Computed values

Compound; Symmetry; Case; Theory; Remark; Result; expt.
(10-14)-oriented K2VTe3O12 surface; #166; -; DFT-r2SCAN; -; surface energy per unit area 0.71 J m⁻²; -
CdInSbTe; R3m; -; HSE06+D3; -; magnetic moment per atom 0.00 Bohr magnetons per atom; -
Sc2Te3; #12; -; r2SCAN+rVV10; -; magnetic moment per atom 0.00 Bohr magnetons per atom; -
(0 0 1)-oriented Rb3PtO4 surface; #139; -; DFT-r2SCAN; -; VBM depth below vacuum 2.71 eV; -
pseudowollastonite-type SrSiO3; -; -; DFT-HSE06; -; calculated minimum direct band gap 6.53 eV; -
Cd4BeS5; I-4; -; DFT-HSE06; -; formation enthalpy -0.83 eV per atom; -
Ti4Al2CO; P-3m1; -; DFT-r2SCAN; -; mean atomic volume 13.4 Å³ per atom; -
Cd2AsI; I-42d; -; DFT-r2SCAN; -; "theoretical density 5.20 g cm⁻³; formation energy ΔEcp relative to the most competing phases 0 meV per atom; crystal binding energy relative to isolated atoms 1.96 eV per atom"; -
ordered SnSe0.25S0.75; #2; -; r2SCAN+rVV10; -; magnetic moment per atom 0.00 Bohr magnetons per atom; -
normal spinel MnGa2O4; -; temperature: 300; r2SCAN+U; without scattering by spins; "lattice thermal conductivity along the most conductive direction at 300 K (BTE, r2SCAN+U) 16.14 W m⁻¹ K⁻¹; average κL at 300 K without isotope scattering (r2SCAN+U, phonon BTE) 16.22 W m⁻¹ K⁻¹; r2SCAN+U phonon thermal conductivity in the a direction at 300 K from Boltzmann transport theory 16.14 W m⁻¹ K⁻¹; b-axis lattice thermal conductivity κl at T = 300 K from Boltzmann transport theory at the r²SCAN+U level 16.14 W m⁻¹ K⁻¹; lattice thermal conductivity along the c axis at 300 K (BTE, r2SCAN+U) 16.14 W m⁻¹ K⁻¹"; -
CaTi(BO3)2; #148; -; DFT-HSE06; -; lattice thermal conductivity (LTC) along the highest-LTC direction, HSE06-BTE, 300 K 9.92 W m⁻¹ K⁻¹; -
Ba2Y2O5; Pbam; -; a fit to the RPA's screening (on r2SCAN's bands); -; screening wave vector 1.35 Å⁻¹; -
CsScTe2; #166; -; DFT-HSE06; -; calculated bandgap energy 1.61 eV; -
(0 1 1)-oriented Cd2P2O7 surface; #2; -; DFT-r2SCAN; -; surface energy per unit area 0.44 J m⁻²; -
GeS; #63; -; r2SCAN+D4; -; "κph,a (300 K, r2SCAN BTE) 14.70 W m⁻¹ K⁻¹; lattice thermal conductivity along the b axis at 300 K (BTE, r2SCAN) 1.09 W m⁻¹ K⁻¹; lattice thermal conductivity κL in the c direction at 300 K from the phonon BTE with the r2SCAN functional 9.81 W m⁻¹ K⁻¹; Γ_4ph/Γ_total of heat-carrying phonons at 300 K (r2SCAN, BTE) 35.0 %; phonon mean free path at which the normalized cumulative κL reaches 0.5 (BTE with r2SCAN, T = 300 K) 30.1 nm; isotopically pure average lattice thermal conductivity at 300 K (r2SCAN, BTE) 8.89 W m⁻¹ K⁻¹"; GeS (Pnma): thermal conductivity 2 W/(m K) (single crystal, 298 K, approximate)
geikielite (MgTiO3); -; -; r2SCAN+rVV10; -; mean atomic volume 10.2 Å³ per atom; volume 10.26 Å³/atom (diffraction)
V3N2; Pmn21; (012) surface; DFT-PBEsol; -; surface energy per unit area 2.91 J m⁻²; -
ThB2C; #166; -; DFT-r2SCAN; -; formation enthalpy -0.59 eV per atom; -
hexagonal Mn5Si3; P63/mcm; -; DFT-r2SCAN; -; "largest local moment 3.25 μB; Js 1.62 T; magnitude of the spin polarisation P at the Fermi energy 8 %; energy of the lowest non-ferromagnetic order relative to the ferromagnetic state 88 meV per magnetic atom"; ordered moment 2.3 μB (for Mn, the largest of the sites' moments)
(10-12)-oriented Ti4GeN3 surface; #194; -; DFT-r2SCAN; -; work function Φ 3.31 eV; -
(3 3 1)-oriented L21 Co2FeSi surface; -; -; DFT-r2SCAN; -; work function Φ 4.37 eV; -
Ta5WSe2; #99; ISPIN = 1; r2SCAN+rVV10; -; formation enthalpy -0.39 eV per atom; -
(1 1 1)-oriented VPd6Al surface; #225; -; DFT-r2SCAN; -; surface energy per unit area 1.59 J m⁻²; -
calcite LuBO3; #167; -; G₀W₀@r2SCAN, with spin-orbit coupling where it matters, at 300 K; -; hole DOS effective mass (G0W0) 5.09 m₀; -
LaGeBi; Cmcm; (111) surface; r2SCAN+rVV10; -; surface energy per unit area 0.86 J m⁻²; -
LaRhGa2; Cmmm; -; r2SCAN, with independent particles; -; "imaginary part of the film's refractive index at 193 nm 2.05; film n at 193 nm 1.56; thickness for OD 3 at 193 nm 53 nm"; -
BeSiAsP; Cc; -; DFT-r2SCAN; -; lattice thermal conductivity along the most conductive direction at 300 K (BTE, r2SCAN) 80.24 W m⁻¹ K⁻¹; -
chalcopyrite CdSnSb2; -; -; r2SCAN+rVV10; -; bulk modulus 45 GPa; -
CaCu2V2O8; #14; -; r2SCAN+U; -; bulk modulus 75 GPa; -
SrCaSi; #189; -; DFT-r2SCAN; -; magnetic moment per atom 0.00 Bohr magnetons per atom; -
CaTb2S4; #227; -; DFT-HSE06; 4f levels left out; calculated bandgap energy 3.42 eV; -
TmNi3Ga2; #191; -; DFT-r2SCAN; -; mean atomic volume 14.4 Å³ per atom; -